Computed values

1. Co2PtNi (I4/mmm): HSE (remark: without LO-TO splitting) highest Γ-point phonon frequency 234 cm-1
2. Cu2InN (R-3m): GGA-PBEsol (remark: without LO-TO splitting) highest Γ-point phonon frequency 339 cm-1
3. BaS2 (Immm), +3.6% biaxial strain in the (010) plane, other dimensions held: DD-PBE0 computed energy gap 2.64 eV [measured: BaS2 (C2/c): band gap 2.72 eV (nanostructure, diffuse reflectance)]
4. Ti2PdN (R3m): HSE atomic volume 12.5 A^3/atom